DFT results

hybrid DFT (HSE06) gives YbMn2Sb2 (No. 164) (remark: not the ground state) an average volume per atom of 27.8 Å^3/atom. Experimentally, it has a volume of 26.35 Å³/atom (diffraction). rMS-RPBEl gives BaCdS2 (No. 166) an average volume per atom of 40.8 Å^3/atom. In the lab, BaCdS2 (Pnma) shows a volume of 26.38 Å³/atom (diffraction). DSH gives TiIrSb (F-43m) (on the lattice of TiIrBi) a theoretical band gap of 1.57 eV. In the lab, unstrained TiIrSb (F-43m) shows an optical gap of 2.4 eV (diffuse reflectance). DFT (LDA) predicts that Sc3As2S (No. 71) has an average volume per atom of 18.5 Å^3/atom. hybrid DFT (HSE06) gives BeZn2 (No. 139) a theoretical band gap of 0.00 eV. DD-r²SCANH predicts that RbAu (No. 187) (at the lattice parameters of CsAu) has a theoretical band gap of 3.34 eV. DFT-PBEsol predicts that HfPbGe2O8 (No. 12) has an average volume per atom of 11.3 Å^3/atom. BEEF-vdW gives ordered Na0.5Li1.5BF5 (No. 12) an average volume per atom of 11.4 Å^3/atom. DFT-PBEsol predicts that TiRhZn (P4mm) has a single-crystal elastic constant C33 of 206.2 GPa, a single-crystal elastic constant C44 of 78.91 GPa, an isotropically averaged Drude plasma energy of 2.870 eV, an unscreened plasma energy in the basal plane of 3.426 eV, a c-axis Drude plasma frequency of 1.111 eV and an orientation-averaged ρλ product of 20.77 10⁻¹⁶ Ω m². DFT-PBEsol predicts that Y6MoO12 (No. 148) has a theoretical smallest valence-to-conduction band gap at the same k-point of 2.392 eV. DFT (r2SCAN) predicts that NaAsTi2O6 (No. 12) has a ΔHf of -2.44 eV per atom. DFT (r2SCAN) predicts that RhCu (No. 166) has a volumetric mass density of 10.79 g cm⁻³, a mean NN distance of 2.602 Å, a cell length a of 2.650 Å, a lattice parameter c of 12.63 Å and a mean distance d_avg of the 12 nearest atoms from the Rh site of 2.626 Å. DFT (LDA) predicts that Mg3SOSe (Cc) has a theoretical band gap of 1.51 eV. PET-OMat-S (machine-learned potential) predicts that In2BiSb (No. 115) has an enthalpy of mixing ΔH_mix from the F-43m end members InSb and InBi of 1.234 meV/atom. r²SCAN+rVV10 predicts that CoPdNi4 (No. 156) (+2.4% axial strain along [11-20] at fixed cross-section) has a magnetization M of 0.87 Bohr magnetons per atom. EAM (force field) predicts that CuAg (P-6m2) has a minimum optical phonon frequency ω_min at the Γ point (imaginary modes negative) of 91.72 cm⁻¹. DFT-PBEsol predicts that wurtzite InSb ((0001) in-plane biaxial strain of -1.5%) (remark: without LO-TO splitting) has a maximum zone-center phonon frequency (no LO-TO splitting) of 181 cm⁻¹. In the lab, unstrained InSb (zincblende, F-43m) shows a highest zone-centre phonon of 179.6 cm⁻¹ (300 K, polarized micro-Raman). DFT (r2SCAN) gives TaCo2B2 (I4/mmm) a cell length a of 3.353 Å, a lattice parameter c of 8.423 Å, a volumetric mass density of 11.23 g cm⁻³, a mean NN distance of 2.065 Å, a minimum first-shell distance around Ta of 2.543 Å and a maximum distance from Ta to its first-shell neighbors of 2.692 Å. DFT-PBEsol predicts that Rb2LiSb (Cmcm) has an average volume per atom of 38.1 Å^3/atom. optB88-vdW predicts that Rb2NaAgTiSe4 (No. 21) has a ΔHf of -1.13 eV per atom. r²SCAN+SOC predicts that D019 Ti3In (No. 194) has an average DOS within approximately ±0.2 eV of the Fermi level of 0.834 states/eV per atom. PET-OMat-S+D3(BJ) (machine-learned potential) predicts that Sn2PtS4Se2 (No. 12) has a minimum optical phonon frequency ω_min at the Γ point (imaginary modes negative) of 56.15 cm⁻¹. DFT (r2SCAN) predicts that Li5AgCu4 (No. 65) ([100] axis strained uniaxially by -2.25%) (remark: without LO-TO splitting) has a maximum zone-center phonon frequency (no LO-TO splitting) of 453 cm⁻¹. PET-OMat-S (machine-learned potential) predicts that Al2PSb (C2/m) (remark: without LO-TO splitting) has a maximum zone-center phonon frequency (no LO-TO splitting) of 320 cm⁻¹.